First-principles data

Q: What does DFT-HSE06 give for LaCN2Cl in P21/m?
A: The computed band gap is 4.70 eV.

Task: estimate the DFT-r2SCAN result for SrSiO$_3$ in R$\bar{3}$.
Answer: computed band gap 5.86 eV

Q: What does DFT-PBEsol give for Cs$_2$SbO$_3$F in I4mm?
A: The computed band gap is 0.74 eV.

In experiments on Mg3NSb (Pm-3m), the smallest direct gap is 1.3 eV (film, 295 K, optical absorption onset).
Q: What does DFT-HSE06 give for cubic antiperovskite Mg$_3$NSb (+0.8% biaxial strain parallel to (001))?
A: The computed band gap is 1.33 eV.